[r2SCAN] K₂PbSnO₃ (R3): calculated E_g (direct) = 1.78 eV
[r2SCAN] Na₅Si(PO₄)₃ (R32): calculated E_g (direct) = 5.93 eV
[r2SCAN+D4] CdCN₂ (cadmium cyanamide) (R3̄m): calculated E_g (direct) = 2.83 eV
[HSE06] CdBrCl (P3m1): calculated E_g (direct) = 4.20 eV
[HSE06] NaZnPS₄ (I4̄): calculated E_g (direct) = 4.38 eV, mass per unit volume = 2.40 g/cm3, formation energy ΔE_cp relative to the most competing phases = 19 meV/atom
[HSE06] LuHf₂Rh₂Sb₃ (Imm2): calculated E_g (direct) = 0.70 eV
[HSE06] Hf₂ZrGeO₈ (I4̄2m): calculated E_g (direct) = 6.08 eV
[HSE06] β-zinc diphosphate (C2/m): calculated E_g (direct) = 6.53 eV
[HSE06] Mg₆SbPN₂ (I4/mmm): calculated E_g (direct) = 1.63 eV, calculated fundamental gap including spin–orbit effects = 1.55 eV
[HSE06] AgBrCl (I4/mmm): calculated E_g (direct) = 2.19 eV
[r2SCAN] MgIn(CN₂)N (R3m): calculated E_g (direct) = 2.83 eV
[HSE06] KVO₃ (potassium metavanadate) (Pbcm): calculated E_g (direct) = 4.62 eV; vs experiment: band gap 3.1 eV (powder, 295 K, diffuse reflectance)